Calculated properties

## tetragonal pentatantalum trisilicide
PBE0 results
formation energy per atom: -0.77 eV per atom
expt.: formation enthalpy -76 kcal/mol (298 K)

## chalcopyrite-type zinc tin phosphide
RPBE results
aggregate shear modulus: 37.6 GPa
polycrystalline Young's modulus E: 93.0 GPa
aggregate Poisson's ratio: 0.237
elastic stiffness constant C11: 92.5 GPa
elastic stiffness constant C12: 41.7 GPa
elastic stiffness constant C13: 42.0 GPa

## cubic perovskite cesium calcium chloride
HSE06 results
lattice parameter a: 5.441 Å
expt.: a = 5.399 Å (cubic perovskite, 260 K, neutron powder diffraction)

## barium magnesium fluoride (BaMgF4) [Cmc21]
revPBE results
ε∞: 2.22

## AgAuTe4 [P2/c]
PBE+D3 results
remark: without LO-TO splitting
highest phonon wavenumber at q = 0 (without LO–TO splitting): 167 cm^-1
expt.: highest zone-centre phonon 158 cm⁻¹ (300 K, polarized Raman)

## RbH2PO4 [I-42d]
r2SCANh results
lattice parameter a: 7.551 Å
unit cell dimension c: 7.258 Å
expt.: a = 7.586, c = 7.254 Å (paraelectric tetragonal, 150 K, 5 K above Curie temperature, neutron diffraction)

## Tl2O [R-3m]
MACE-MPA-0 (a learned potential that was trained on PBE), at its own relaxed structure and not DFT's results
cell volume per atom: 26.6 Å³/atom
expt.: volume 22.51 Å³/atom (diffraction)

## GdCd4O(BO3)3 [Cm]
PBE0 results
formation energy per atom: -2.10 eV per atom

## K2Hg3Sn2S8 [Aea2]
B3LYP results
lattice parameter a: 20.242 Å
unit-cell parameter b: 10.064 Å
unit cell dimension c: 9.263 Å
expt.: a = 19.563, b = 9.853, c = 8.467 Å (single crystal, single-crystal X-ray diffraction, on the paper's own axes)

## YbIn3 [Pm-3m]
r2SCAN+D4 results
lattice parameter a: 4.585 Å
expt.: a = 4.611 Å (diffraction)

## Tl2BiP2S7 [C2/c]
HSE06+D3 results
remark: D3 may have made this false
lattice parameter a: 22.757 Å
unit-cell parameter b: 6.644 Å
unit cell dimension c: 18.588 Å
lattice angle β: 121.73 degrees

## AgVO2(IO3)2 [Pccn]
r2SCAN, corrected for spin-orbit coupling results
formation energy per atom: -0.90 eV per atom